CdCsTe3Tm (Cmcm), after r2SCAN+rVV10 structural relaxation
functional: HSE06
remark: 4f levels left out
computed band gap: 2.20 eV
expt.: band gap 2.01 eV (orthorhombic)

F6GdK3 (P21/c)
functional: vdW-DF2
remark: without LO-TO splitting
highest zone-center phonon frequency: 434 cm-1

NiO4W (P2/c), structure optimized with r2SCAN+U
functional: PBE0
computed band gap: 4.74 eV
expt.: band gap 2.97 eV (wolframite)

LiCrGe2O6 (P21/c)
functional: vdW-DF3-opt2
isotropic shear modulus: 57.5 GPa
isotropic Young's modulus: 146 GPa
isotropic Poisson's ratio: 0.272
elastic constant C11: 191 GPa
elastic constant C12: 84.3 GPa
elastic constant C13: 71.6 GPa

AsCNb2 MAX phase (P63/mmc)
functional: PBE
longitudinal speed of sound: 6.84 km/s
transverse speed of sound: 3.92 km/s
Debye temperature: 529 K
expt.: Debye temperature 520 K (211 MAX phase, calorimetric)

RbSc(SeO3)2 (P63mc)
functional: MS2
lattice constant a: 5.619 Å
lattice constant c: 12.393 Å
expt.: a = 5.593, c = 12.233 Å (298 K, diffraction)

K2O2 (Cmce)
functional: MS2
lattice constant a: 6.716 Å
lattice constant b: 6.987 Å
lattice constant c: 6.453 Å
expt.: a = 6.736, b = 7.001, c = 6.479 Å (diffraction, on the paper's own axes)

CdI2-type I2Mn
functional: optB86b-vdW
spin moment of Mn: 4.39 μB
expt.: ordered moment 4.6 μB (trigonal, for Mn, 1.3 K)

C-type Gd2O3
functional: r²SCANh
net magnetic moment: 0.00 μB/atom

gadolinium orthoferrite (FeGdO3)
functional: revPBE
volume: 11.9 Å³/atom
expt.: volume 11.50 Å³/atom (diffraction)

PtTe (R-3m)
functional: SCAN
volume: 23.0 Å³/atom
expt.: volume 22.65 Å³/atom (diffraction)

BiO9SmW2 (Pnma)
functional: BEEF-vdW
lattice constant a: 32.907 Å
lattice constant b: 5.746 Å
lattice constant c: 4.077 Å
expt.: a = 32.38, b = 5.664, c = 3.996 Å (293 K, diffraction, on the paper's own axes)